Computed values

1. Li3Mn4CuP4 [P-42m]: DFT (r2SCAN) K_0 63 GPa
2. bismuth(III) oxide [P212121]: DFT (r2SCAN) K_0 57 GPa; vs measured: Bi2O3 (alpha, monoclinic, P21/c): bulk modulus = 85.4 GPa (powder, 300 K, high-pressure synchrotron XRD)
3. KBa5Hf4RuTcO18 [P2/m]: DFT (r2SCAN) K_0 172 GPa
4. Mo6OsSi [Pm-3]: DFT (r2SCAN) K_0 283 GPa
5. NbMn2 [P63/mmc]: r²SCAN+rVV10 K_0 116 GPa
6. W2Fe3Co [R-3m]: DFT (r2SCAN) K_0 147 GPa
7. RhAs3 [Im-3]: DFT (r2SCAN) K_0 128 GPa; vs measured: bulk modulus = 130 GPa (skutterudite)
8. Cu2ZnCr8TiS16 [P-4m2]: DFT (r2SCAN) K_0 95 GPa
9. Y3MnC4 [Immm]: DFT (r2SCAN) K_0 114 GPa
10. FeCo2Zn [Fm-3m]: DFT (PBEsol) K_0 207 GPa
11. FeB2 [R-3m]: DFT (r2SCAN) K_0 226 GPa
12. Ni3SiO5 [R-3]: r²SCAN+U K_0 114 GPa
13. Bi2PoTeS [P21/m]: r²SCAN+D4 K_0 29 GPa
14. Be2Sb2O7 [P-1]: DFT (PBEsol) K_0 157 GPa
15. NiTi6N7 [I4/mmm]: DFT (r2SCAN) K_0 288 GPa
16. potassium manganese chloride [Pnma]: r²SCAN+U+rVV10 K_0 36 GPa
17. LiFe6P4 [P-6m2]: DFT (r2SCAN) K_0 121 GPa
18. Mo3O8 [C2/m]: r²SCAN+U K_0 25 GPa
19. Li2NiFe2O5 [C2/c]: r²SCAN+U K_0 158 GPa
20. Tm3ScS6 [C2/m]: DFT (r2SCAN) K_0 57 GPa
21. ZnCr4N5 [I4/m]: DFT (r2SCAN) K_0 257 GPa
22. BaMn2Cu3GeAs2 [P4mm]: DFT (r2SCAN) K_0 66 GPa
23. Heusler Co2FeSn [Fm-3m]: DFT (r2SCAN) K_0 182 GPa
24. ZrNbGe [I4/mmm]: DFT (r2SCAN) K_0 152 GPa
25. CaLaFeO4 [P4/nmm]: r²SCAN+U K_0 150 GPa
26. CaYNiFeO6 [Pc]: r²SCAN+U K_0 173 GPa
27. WBe2 [P6/mmm]: DFT (r2SCAN) K_0 217 GPa
28. Mn2Hf(CN2)N2 [P2/c]: DFT (r2SCAN) K_0 159 GPa
29. Ti3Mn3GeSi2 [P-62m]: DFT (PBEsol) K_0 200 GPa
30. Be4BP [I41/amd]: DFT (r2SCAN) K_0 130 GPa
31. nickel pyrovanadate [C2/c]: r²SCAN+U K_0 94 GPa
32. Zr3(P2S6)2S2 [C2/m]: r²SCAN+rVV10 K_0 18 GPa